- monoclinic InGaO3 in C2/m, -1.5% biaxial strain in the (001) plane: DFT-PBEsol theoretical band-gap energy 1.73 eV [expt.: unstrained InGaO3 (β-Ga2O3 type, C2/m): band gap = 3.3 eV (approximate)]
- tetragonal Mg3Sn5O8 in No. 99: HSEsol theoretical band-gap energy 1.55 eV
- wurtzite LiCl, at a pressure of 1 GPa: HSE06@PBE theoretical band-gap energy 7.31 eV [expt.: LiCl (phase not stated) at ambient pressure: band gap = 9.4 eV (minimum gap)]
- CdIn4As4S in R3m, +1.5% biaxial strain in the (10-10) plane: DFT-r2SCAN theoretical band-gap energy 0.00 eV
- Ag3Cu3Sn2 in Pmm2: PBE+SOC theoretical band-gap energy 0.00 eV
- orthorhombic TlIn3SbBi3 in No. 38, (001) in-plane biaxial strain of +3%: DFT-r2SCAN theoretical band-gap energy 0.00 eV
- GaSc5N6 in P-6m2, +1.5% uniaxial strain along [0001]: DFT-HSE06 theoretical band-gap energy 2.09 eV
- LuInGa2O6 in P-3m1: DFT-HSE06 theoretical band-gap energy 3.61 eV
- monoclinic Ru2PtNiSi4 in No. 6: SCAN theoretical band-gap energy 0.00 eV
- orthorhombic ScTaB2 in No. 31, +1.5% [010] uniaxial strain, lateral dimensions fixed: DFT (LDA) theoretical band-gap energy 0.00 eV
- trigonal GeBi3SbTe7 in No. 156: HSE06@PBE (remark: doubtful: the step to a band edge, which was taken from another method's bands, may not hold here) theoretical band-gap energy 0.55 eV
- rhombohedral Ga3Al2Sb5 in No. 160: PBEsol+D3 theoretical band-gap energy 0.42 eV [expt.: Al0.4Ga0.6Sb (alloy, F-43m): band gap = 1.16 eV (300 K, cast ingot, p-type 8.6e17 to 2.8e18 cm-3, optical)]
- monoclinic LuScSi2O7 in No. 5, (001) in-plane biaxial strain of +3%: vdW-DF-cx theoretical band-gap energy 4.48 eV
- monoclinic AuCoIn2Sn6 in No. 5: DFT-PBEsol theoretical band-gap energy 0.00 eV
- cubic Fe15Co in No. 221, under uniaxial strain of -1% in the [001] direction: DFT-PBEsol theoretical band-gap energy 0.00 eV
- monoclinic ZrSc5N6 in No. 12, in the ZrTi5N6 lattice: LDA (VWN) theoretical band-gap energy 0.00 eV
- Cd2STe in P-4m2, +1.5% biaxial strain in the (110) plane: HSE06@PBE theoretical band-gap energy 1.04 eV
- trigonal WSnTe4 in No. 156, at a pressure of 1.5 GPa: WC+SOC theoretical band-gap energy 0.00 eV
- CdI2-type MgBr2 in P-3m1, +0.5% biaxial strain in the (0001) plane: GW (G0W0@PBE) theoretical band-gap energy 6.33 eV [expt.: unstrained MgBr2 (P-3m1): band gap = 8.2 eV]
- V3InO6 in R3, spins ferromagnetic: DFT-PBE (remark: doubtful: the gap is so narrow that the bands may be crossed or inverted) theoretical band-gap energy 0.05 eV
- cubic NaBaHfBiO6 in No. 216, -2.25% [110] uniaxial strain, lateral dimensions fixed: DFT-r2SCAN theoretical band-gap energy 2.17 eV
- hexagonal NaBr in No. 194, wurtzite-type initial configuration: GW (G0W0@PBE) theoretical band-gap energy 6.66 eV [expt.: NaBr (Fm-3m): band gap = 7.1 eV]
- alpha-LiAlO2 in No. 166, at a pressure of 3 GPa: DFT-PBE theoretical band-gap energy 6.38 eV
- SrCaCu2O4 in P4/mmm, +0.5% biaxial strain in the (001) plane: PW91 theoretical band-gap energy 0.00 eV